DFT results

PET-OMat-S (machine-learned potential) run on OsSbSe in P21/c, (010) slab, 9.5 Å thick finished: surface energy = 1.0 J/m²
r2SCAN run on silver subfluoride (Ag2F) finished: lattice constant a = 2.996 Å, lattice constant c = 5.723 Å, density = 8.763 g/cm³, mean distance to the nearest neighbour = 2.465 Å, mean distance from F to its 6 nearest neighbours = 2.465 Å; vs measured: a = 3, c = 5.73 Å (CdI2 type), density 8.57 g/cm³
PBE run on Si2GeSn in P3m1, (11-20) surface, 8.2 Å film, hydrogen-capped finished: calculated band gap = 1.4 eV
PBE run on chalcopyrite BeSiN2 in I-42d, (110) surface, 8.6 Å film finished: surface energy = 2.4 J/m²
PBE run on MgZnO2 in R3m, V_Zn⁰ defect, 28-atom host supercell, chemical potentials taken from the elemental phases finished: formation energy = 5.6 eV
PBE+D3 run on BaSr3O2I4 in Cm (remark: doubtful: it includes the strain energy of another functional's geometry) finished: formation energy = -2.4 eV per atom
MACE-MPA-0 (machine-learned potential) run on NbMoWS6 in P1 (remark: doubtful: it includes the strain energy of another functional's geometry) finished: formation energy = -0.9 eV per atom
PET-OMat-S (machine-learned potential) run on CrMoO6 in Pmc21 (remark: doubtful: it relaxed to a cell whose proportions differ from the given one's by over 8%) finished: bulk modulus = 10 GPa
r2SCAN run on HfZrO4 (hafnium zirconate) in I41/a, (110) slab, 3.6 Å thick finished: electron affinity = 2.2 eV
MACE-MPA-0 (machine-learned potential) run on hexagonal HgO in P3121, neutral Hg vacancy, 24-atom cell, O-rich (remark: doubtful: it includes the strain energy of another functional's geometry) finished: formation energy = 1.3 eV
HSE06@PBE run on Tl2SnCl6 in Fm-3m finished: calculated band gap = 3.6 eV
r2SCAN run on Zr3CN2 in P21/m finished: density of states within about 0.4 eV of the Fermi level = 0.277 states/eV per atom
LDA run on θ-CuGa2 in P4/mmm finished: density of states within about 0.4 eV of the Fermi level = 0.255 states/eV per atom
r2SCAN run on ZnV2O6 (zinc metavanadate) in C2, Vac_O⁰ defect (site 3 of 3), 36-atom host supercell, chemical potentials taken from the elemental phases (remark: doubtful: it includes the strain energy of another functional's geometry) finished: formation energy = 3.8 eV
SevenNet-l3i5 (machine-learned potential) run on Y2ScNbO7 in Cm, (010) slab, 4.8 Å thick finished: surface energy = 1.3 J/m²
EAM (force field) run on L11 NiCu, (11-20) slab, 4.9 Å thick finished: surface energy = 2.8 J/m²
r2SCAN run on SnSi2Ge3 in Pmn21 finished: formation energy = 0.1 eV per atom
MACE-MPA-0 (machine-learned potential) run on Cd6Se5Te in P1, V_Se⁰ defect (site 3 of 5), 24-atom host supercell, chemical potentials taken from the elemental phases finished: formation energy = 2.6 eV
PET-OMat-S (machine-learned potential) run on Ca2Br3Cl in Pm finished: formation energy = -2.3 eV per atom
LDA run on SrCu2As2 in I4/mmm, neutral As-on-Cu antisite, 25-atom cell finished: density of states within about 0.4 eV of the Fermi level = 0.316 states/eV per atom
PBEsol run on Li2BiAsO6 in R3, Sn_As defect, 1 out of 4 finished: calculated widest gap near the Fermi level = 1.626 eV, calculated gap between filled and empty levels = 0.000 eV
rVV10 run on GeSc2Se2Te2 in R3m, Br_Se defect (3-fold site), 1 out of 8 finished: density of states within about 0.4 eV of the Fermi level = 0.303 states/eV per atom
RPBE run on HfWO4 in Cmmm finished: density of states within about 0.2 eV of the Fermi level = 0.794 states/eV per atom
PBE run on NbP (niobium monophosphide) in I41md finished: volume = 16 Å³ per atom
PBE+D3(BJ) run on YCl3 in C2/m, sheet, 2 layers finished: ionization energy = 8.3 eV
PET-OMAD-S (machine-learned potential) run on In3Ga2AlN6 in Cm finished: formation energy = -0.4 eV per atom
SCAN run on ZnAs (zinc monoarsenide) in Pbca, (010) slab, 11.0 Å thick finished: calculated smallest direct gap = 1.287 eV
PBEsol run on Zn8S5Se3 in P3m1, P_S defect (site 1 of 5), with 20% phosphorus finished: lattice constant a = 3.839 Å, lattice constant c = 25.53 Å, mean distance from the doped site to its 4 nearest neighbours = 2.355 Å, change in volume per atom = 0.145 %
PET-MAD-S 1.6 (machine-learned potential) run on NaAu2 in P63/mmc finished: volume = 20 Å³ per atom; vs measured: NaAu2 (Fd-3m): volume 20.16 Å³/atom (diffraction)
PBEsol run on PbSi5 in P3m1 finished: density of states within about 0.4 eV of the Fermi level = 0.152 states/eV per atom
PBEsol run on YScAuGa in P-43m, La substituting for Y, 1 in 8 finished: substitution energy = 0.5 eV
optB88-vdW run on Ca3Hf3Sn2C2 in P-4m2, Ta_Hf defect (site 1 of 2), with 16.7% tantalum finished: density of states within about 0.4 eV of the Fermi level = 0.457 states/eV per atom